Simulation summary

Within DFT (r2SCAN), Ca8PtAu2 in C2/m is found to have a heat of formation of -0.55 eV/atom.
La3Ir4Sn4 in I-43m was studied in DFT (r2SCAN), where its heat of formation equals -0.65 eV/atom.
Within r2SCAN+rVV10, SrCa5Br12 (strontium calcium bromide) in C2/m is found to have a heat of formation of -2.31 eV/atom.
Y12Co6Te (yttrium cobalt telluride) in Im-3 was studied in DFT (r2SCAN), where its heat of formation equals -0.21 eV/atom.
AlTa2Te4 in P21/c was studied in r2SCAN+rVV10, where its heat of formation equals -0.47 eV/atom.
Within DFT (r2SCAN), La2NiSn3 intermetallic in Cm is found to have a heat of formation of -0.67 eV/atom.
V4MnRu3 in P4/mmm was studied in DFT (r2SCAN), where its heat of formation equals -0.29 eV/atom.
TaGa2 in I41/amd was studied in DFT (r2SCAN), where its heat of formation equals -0.17 eV/atom.
Na2Li5Sn4 intermetallic in R-3m was studied in DFT (r2SCAN), where its heat of formation equals -0.28 eV/atom.
CaY2CBi in P4/mmm was studied in DFT (r2SCAN), where its heat of formation equals -0.67 eV/atom.
Within r2SCAN+U, NaPuMo2O8 in I-4 is found to have a heat of formation of -2.45 eV/atom.
SrCuAgAs2 in P4/nmm was studied in DFT (r2SCAN), where its heat of formation equals -0.51 eV/atom.
Within DFT (r2SCAN), Sr2Au6Si (strontium gold silicide) in Fm-3m is found to have a heat of formation of -0.55 eV/atom.
Within DFT (r2SCAN), Mo2NiRu intermetallic in P4/mmm is found to have a heat of formation of 0.00 eV/atom.
Ca2NiPt3As4 (calcium nickel platinum arsenide) in P-4m2 was studied in DFT (r2SCAN), where its heat of formation equals -0.75 eV/atom.
Within DFT (r2SCAN), ZrPd4In3 in P4/mmm is found to have a heat of formation of -0.64 eV/atom.
HO4PRb2 in P21 was studied in DFT (r2SCAN), where its heat of formation equals -2.17 eV/atom.
Within DFT (r2SCAN), Rh5Ge7 (rhodium germanide) in I4mm is found to have a heat of formation of -0.40 eV/atom.
AcAlV2O8 (actinium aluminum vanadium oxide) in P-3m1 was studied in DFT (r2SCAN), where its heat of formation equals -3.06 eV/atom.
C18H10ClN3O3 in P-1 was studied in r2SCAN+rVV10, where its heat of formation equals -0.05 eV/atom.
Rb2SiTeSeS in C2/m was studied in r2SCAN+rVV10, where its heat of formation equals -1.08 eV/atom.
BaSr2Au6 intermetallic in P6/mmm was studied in DFT (r2SCAN), where its heat of formation equals -0.79 eV/atom.
PdInGe (palladium indium germanide) in F-43m was studied in DFT (r2SCAN), where its heat of formation equals -0.30 eV/atom.
Within DFT (r2SCAN), KSi2O4(OH) in C2/m is found to have a heat of formation of -2.58 eV/atom.
Within DFT (r2SCAN), pyrochlore Eu2O7Ti2 is found to have a heat of formation of -3.34 eV/atom. In the lab, it shows a formation enthalpy of -3647 kJ/mol, or -3.436 eV/atom (powder, 298.15 K, oxide melt solution calorimetry).
BaPtGe3 (barium platinum germanide) in I4mm was studied in DFT (r2SCAN), where its heat of formation equals -0.68 eV/atom.
Within DFT (r2SCAN), ScIrAl5 intermetallic in P4/mmm is found to have a heat of formation of -0.69 eV/atom.
Within DFT (r2SCAN), Cu4TiTe4 (copper titanium telluride) in I-42m is found to have a heat of formation of -0.35 eV/atom.
Within DFT (r2SCAN), BeCaO6Si2 in C2/c is found to have a heat of formation of -3.11 eV/atom.
C22H30O4S2Si2 in P-1 was studied in r2SCAN+rVV10, where its heat of formation equals -0.14 eV/atom.
Y2Ta4Al3C3 (yttrium tantalum aluminum carbide) in C2/c was studied in DFT (r2SCAN), where its heat of formation equals -0.66 eV/atom.
Within DFT (r2SCAN), Li3Ru2O6 (lithium ruthenium oxide) in C2/m is found to have a heat of formation of -1.58 eV/atom.